Calculated properties

According to DFT-PBEsol, Pb2HfSiO8 in I-4m2 has a volume of 13 Å3/atom.
According to SCAN, Mg2Be2STe3 in P-4m2 has a volume of 25 Å3/atom.
According to hybrid DFT (HSE06), CdZn2Te3 in Cmc2_1 has a volume of 31 Å3/atom.
At the DFT-PBEsol level, MoWNb2C4 in Cm shows a volume of 11 Å3/atom.
According to vdW-DF-C09, AlB3N4 in Cm (+1.6% uniaxial strain along [100]) has a volume of 9 Å3/atom.
In experiments on unstrained TiO2 (I41/amd), the volume is 11.36 Å³/atom (diffraction). At the PET-OMat-S (machine-learned potential) level, anatase TiO2 ((001)-plane biaxial strain: +0.8%) shows a volume of 12 Å3/atom.
According to SG4, GaIn3P2Sb2 in Cm (under 2 GPa) has a volume of 27 Å3/atom.
At the AM05 level, BaCaZn2Al2 in P-3m1 shows a volume of 25 Å3/atom.
At the DFT (r2SCAN) level, NiCuYB2C in I-4m2 shows a volume of 11 Å3/atom.
Experimentally, Sn (I4/mmm) has a volume of 29.51 Å³/atom (diffraction). According to PET-MAD-S 1.6 (machine-learned potential), body-centered tetragonal Sn in I4/mmm has a volume of 27 Å3/atom.
At the DFT (r2SCAN) level, Co2MnS4 in P-1 (remark: not the ground state; doubtful: it relaxed to a cell whose proportions differ from the given one's by over 8%) shows a volume of 16 Å3/atom.
According to mBEEF, Zr2Si2TeSe in P4mm ((110)-plane biaxial strain: -2%) (remark: doubtful: it relaxed to a cell whose proportions differ from the given one's by over 8%) has a volume of 22 Å3/atom.
According to r²SCAN+rVV10, Ga2In3P4As in Imm2 has a volume of 24 Å3/atom.
Experimentally, Sb2Te3 (R-3m) has a volume of 31.97 Å³/atom (302 K, diffraction). At the DFT (LDA) level, rhombohedral Sb2Te3 shows a volume of 31 Å3/atom.
According to PET-OMAD-S+D3(BJ) (machine-learned potential), GeTiO4 in Cmmm has a volume of 10 Å3/atom.
At the hybrid DFT (HSE06) level, BiCoSe in Pmn2_1 shows a volume of 20 Å3/atom.